Computed values

Crystal & Space group & Case & Functional & Volume [A^3/atom] & lab value \\
\hline
hexagonal palladium monotelluride & - & - & MACE-MPA-0 (machine-learned potential) & 22.4 & volume = 21.17 Å³/atom (diffraction) \\
gamma-TiH & P42/mmc & - & PET-OMat-S (machine-learned potential) & 10.0 & - \\
hafnium(IV) nitride & I$\bar{4}$3d, No. 220 & - & PBEsol & 15.2 & - \\
Cs$_3$Na$_2$Br$_5$ & I4/mmm, No. 139 & - & r2SCAN & 41.4 & - \\
SbAlP$_2$ & R3m, No. 160 & - & PET-OMAD-S (machine-learned potential) & 25.2 & - \\
B4 Co4 Gd1 Y1 & P4/mmm, tetragonal & - & PBE+U & 12.0 & - \\
CoAl$_2$CrO$_6$ & R3, No. 146 & - & PBE+U & 9.1 & - \\
Mn$_2$FeCo & Pmm2, No. 25 & -1% strain applied along the [001] axis & MEAM (force field) & 11.7 & - \\
NbWO$_4$ & Cmmm, No. 65 & (100)-plane biaxial strain: -1.6% & LDA & 10.8 & - \\
ZrSnSe$_4$ & P$\bar{3}$m1, No. 164 & (0001)-plane biaxial strain: +2% & PET-OMat-S+D3(BJ) (machine-learned potential) & 25.8 & - \\
AuCu7O4 & P2/m & - & WC & 13.0 & - \\
scandium nitride & Fm$\bar{3}$m, No. 225 & -1% strain applied along the [111] axis & LDA & 10.8 & unstrained ScN (Fm-3m): volume = 10.94 Å³/atom (diffraction) \\
InGa$_3$O$_6$ & Cm, No. 8 & - & GFN1-xTB (tight binding) & 11.9 & - \\
TiGeSi$_2$O$_8$ & Imm2, No. 44 & - & MACE-MPA-0 (machine-learned potential) & 9.1 & - \\
Mo$_2$SSe$_2$Te & P3m1, No. 156 & - & LDA & 19.8 & - \\
MoSiC$_2$ & P3m1, No. 156 & +1.5% strain applied along the [0001] axis & r2SCAN & 11.7 & - \\